trigonal Cu2InGaO4 [P-3m1] (at a temperature of 300 K) was studied in r2SCAN meta-GGA, where its size of cubic forces relative to harmonic forces in per cent for classical thermal motion equals 18, its % of heat-carrying phonon scattering from 4ph processes equals 9 and its percentage of κ_lat carried by phonon coherences equals 2.

Within r2SCAN meta-GGA, trigonal scandium tellurate (Sc2TeO6) [P321] is found to have an elastic constant C11 of 271 GPa, an elastic constant C12 of 115 GPa, an elastic constant C13 of 130 GPa, an elastic constant C33 of 225 GPa, an elastic constant C44 of 81.5 GPa and an elastic constant C14 of -1.5 GPa.

MnP-type zirconium monotelluride was studied in r2SCAN meta-GGA, where its phonon cutoff energy equals 28 meV.

Within r2SCAN+SOC, holes in BiS2 [C2/m] (remark: The undoped crystal's own electrons and holes change the coefficient by 10 μV/K or more up to 10¹⁸ per cm³ at 900 K, and the second set's often at heavier doping and lower temperature too. Those values hang on the gap, and on giving electrons and holes the same relaxation time. r2SCAN usually makes a gap too narrow. HSE06 gives these bands a gap of 1.47 eV) is found to have a S at carrier concentration 1e+18 cm⁻³ and T = 300 K of 680 uV/K, a S at carrier concentration 1e+19 cm⁻³ and T = 300 K of 482 uV/K, a S at carrier concentration 1e+20 cm⁻³ and T = 300 K of 287 uV/K and a S at carrier concentration 1e+21 cm⁻³ and T = 300 K of 112 uV/K.

Within r2SCAN and r2SCAN+rVV10, orthorhombic InGaS3 [Cmc21] (remark: signs depend on the cell's orientation) is found to have a linear electrooptic coefficient r23 (ionic term) of -2.07 pm/V, a linear electrooptic coefficient r33 (ionic term) of 0.37 pm/V, a linear electrooptic coefficient r13 (ionic term) of -0.27 pm/V, a linear electrooptic coefficient r42 (ionic term) of 0.04 pm/V and a linear electrooptic coefficient r51 (ionic term) of 0.82 pm/V.

Within HSE06+SOC, tetragonal Hf2Pt2AlSb [I-42d] is found to have an intrinsic carrier concentration ni at T = 600 K of 7.2e+14 per cm³ and an intrinsic carrier concentration ni at T = 900 K of 8.8e+16 per cm³.

Within HSE06+SOC, holes in 2H-MoSe2 [P63/mmc] is found to have a S at carrier concentration 1e+18 cm⁻³ and T = 900 K of 654 uV/K, a S at carrier concentration 1e+19 cm⁻³ and T = 900 K of 458 uV/K, a S at carrier concentration 1e+20 cm⁻³ and T = 900 K of 269 uV/K and a S at carrier concentration 1e+21 cm⁻³ and T = 900 K of 121 uV/K.

Within r2SCAN+U and HSE06, anapaite (Ca2Fe(PO4)2·4H2O) is found to have a static εr of 6.9.

monoclinic K3EuV2O8 [P21/m] was studied in r2SCAN meta-GGA, where its per-axis rms displacement of K atoms from equilibrium at 0 K equals 0.063 Å, its per-axis rms displacement of Eu atoms from equilibrium at 0 K equals 0.035 Å, its per-axis rms displacement of V atoms from equilibrium at 0 K equals 0.040 Å and its per-axis rms displacement of O atoms from equilibrium at 0 K equals 0.070 Å.

Within r2SCAN meta-GGA, tetragonal actinium oxybromide (AcOBr) [P4/nmm] (at a temperature of 600 K) is found to have a median speed of the phonons responsible for heat conduction along the hardest heat-flow direction of 0.95 km s⁻¹ and a median relaxation time τ of the heat carriers in the most thermally resistive direction of 6.1 ps.

orthorhombic SbO(AsO4) [P212121] was studied in r2SCAN meta-GGA, where its volume per atom equals 14.2 Å3/atom. Measurements on it find a volume of 14.04 Å³/atom (diffraction).

P-type carriers in orthorhombic ordered Cd0.5Zn0.5O [Pna21] was studied in HSE06+SOC, where its S at carrier concentration 1e+18 cm⁻³ and T = 300 K equals 624 uV/K, its S at carrier concentration 1e+19 cm⁻³ and T = 300 K equals 426 uV/K, its S at carrier concentration 1e+20 cm⁻³ and T = 300 K equals 236 uV/K and its S at carrier concentration 1e+21 cm⁻³ and T = 300 K equals 93 uV/K.

monoclinic Ba2SnS4 [P21/c] was studied in r2SCAN+rVV10, where its maximum phonon wavenumber equals 386 cm⁻¹, its highest Γ-point LO phonon wavenumber equals 383 cm⁻¹, its centroid of the phonon DOS equals 164 cm⁻¹, its Debye characteristic temperature from the first moment of the phonon spectrum equals 314 K, its largest frequency gap in the phonon band structure equals 92 cm⁻¹ and its ZPVE equals 30.5 meV/atom.

Within r2SCAN+SOC, electrons in Ge3Sb2O9 [P63/m] is found to have a S at carrier concentration 1e+18 cm⁻³ and T = 300 K of -586 uV/K, a S at carrier concentration 1e+19 cm⁻³ and T = 300 K of -389 uV/K, a S at carrier concentration 1e+20 cm⁻³ and T = 300 K of -199 uV/K and a S at carrier concentration 1e+21 cm⁻³ and T = 300 K of -52 uV/K.

Within r2SCAN+SOC, holes in spinel ZnIn2O4 [Fd-3m] (remark: The holes are so heavy that they may hop rather than move in bands, which the calculation assumes) is found to have a S at carrier concentration 1e+18 cm⁻³ and T = 300 K of 863 uV/K, a S at carrier concentration 1e+19 cm⁻³ and T = 300 K of 664 uV/K, a S at carrier concentration 1e+20 cm⁻³ and T = 300 K of 466 uV/K and a S at carrier concentration 1e+21 cm⁻³ and T = 300 K of 265 uV/K.

orthorhombic Sc3GaO [Cmcm] was studied in r2SCAN meta-GGA, where its RMS atomic displacement (Sc, a axis, 298 K) equals 0.072 Å, its root-mean-square displacement of scandium atoms along b at 298 K equals 0.076 Å, its √⟨u_c²⟩ of Sc at 298 K equals 0.072 Å, its RMS atomic displacement (Ga, a axis, 298 K) equals 0.099 Å, its root-mean-square displacement of gallium atoms along b at 298 K equals 0.078 Å and its √⟨u_c²⟩ of Ga at 298 K equals 0.075 Å.

hexagonal Nd3MnAlS7 [P63] was studied in r2SCAN meta-GGA, where its shortest Al–S bond length equals 2.22 Å, its shortest Mn–S bond length equals 2.53 Å and its shortest Nd–S bond length equals 2.84 Å.

P-type carriers in orthorhombic Ba2BiScO5 [Cmc21] was studied in HSE06+SOC (remark: The holes are so heavy that they may hop rather than move in bands, which the calculation assumes), where its (PF/τ)_max (300 K) equals 11 ×10¹⁰ W/(m K² s), its (PF/τ)_max (600 K) equals 17 ×10¹⁰ W/(m K² s) and its (PF/τ)_max (900 K) equals 19 ×10¹⁰ W/(m K² s).

tetragonal Bi2Cu2O2TeS [P4mm] was studied in r2SCAN+SOC (remark: The undoped crystal's own electrons and holes change the coefficient by 10 μV/K or more up to 10²⁰ per cm³ at 300 K, up to 10²⁰ at 600 K and up to 10²¹ at 900 K, and the second set's often at heavier doping and lower temperature too. Those values hang on the gap, and on giving electrons and holes the same relaxation time. r2SCAN usually makes a gap too narrow. HSE06 gives these bands a gap of 0.27 eV), where its intrinsic carrier concentration ni at T = 300 K equals 1.1e+19 per cm³, its intrinsic carrier concentration ni at T = 600 K equals 5.5e+19 per cm³ and its intrinsic carrier concentration ni at T = 900 K equals 1.2e+20 per cm³.

Within r2SCAN+rVV10 and r2SCAN, tetragonal Ag2ScGaSe4 [I-4] (remark: signs depend on the cell's orientation) is found to have a piezoelectric matrix element d14 (strain-charge form) of 15.9 pC/N, a piezoelectric matrix element d15 (strain-charge form) of -3.6 pC/N, a piezoelectric matrix element d31 (strain-charge form) of -3.9 pC/N and a piezoelectric matrix element d36 (strain-charge form) of 1.1 pC/N.

Within r2SCAN+SOC, monoclinic GeSb4S7 [P21/m] (remark: The undoped crystal's own electrons and holes change the coefficient by 10 μV/K or more up to 10¹⁸ per cm³ at 900 K, and the second set's often at heavier doping and lower temperature too. Those values hang on the gap, and on giving electrons and holes the same relaxation time. r2SCAN usually makes a gap too narrow. HSE06 gives these bands a gap of 1.58 eV) is found to have an undoped electrical conductivity over relaxation time along the best-conducting direction at 600 K of 9.1e-05 ×10¹⁸ per Ω m s, an undoped electrical conductivity over relaxation time along the best-conducting direction at 900 K of 0.0084 ×10¹⁸ per Ω m s, an undoped σ/τ along the second-best conducting axis at 600 K of 2.1e-05 ×10¹⁸ per Ω m s, an undoped σ/τ along the second-best conducting axis at 900 K of 0.0017 ×10¹⁸ per Ω m s, an undoped conductivity-to-relaxation-time ratio in the third most conductive principal direction at 600 K of 6.5e-06 ×10¹⁸ per Ω m s and an undoped conductivity-to-relaxation-time ratio in the third most conductive principal direction at 900 K of 0.00054 ×10¹⁸ per Ω m s.

tetragonal SrRh2As2 [I4/mmm] was studied in r2SCAN meta-GGA, where its dimensionless electron–phonon coupling (EPC) strength λ equals 0.70, its percentage of the electron-phonon coupling constant λ from the three lowest branches equals 52 %, its superconducting Tc equals 2.8 K, its anisotropic Tc equals 3.2 K, its Tc^McMillan equals 3.1 K and its Allen–Dynes Tc equals 3.3 K.

monoclinic BaCuSi2P3 [P21/m] was studied in r2SCAN meta-GGA, where its implicit (volume expansion) part of the temperature derivative of the energy gap at 300 K equals 0.16 meV/K, its zero-point lattice expansion (ZPLE) contribution to the band gap ZPR equals 20 meV and its implicit (lattice dilation) shift of Eg at 300 K from its static-lattice value equals 53 meV.

tetragonal InSnMoO6 [P42nm] (at a temperature of 300 K) was studied in r2SCAN+U, where its lattice thermal conductivity (kL) equals 17 W/m-K, its kL (no isotope scattering) equals 17 W/m-K, its lattice thermal conductivity at a crystallite size of 100 nm equals 9.4 W/m-K, its lattice thermal diffusivity equals 6.4 mm²/s, its constant-volume volumetric heat capacity ρc_v equals 2.60 MJ/(m³ K) and its heat-capacity-weighted anharmonic phonon linewidth as a percentage of frequency equals 1.4.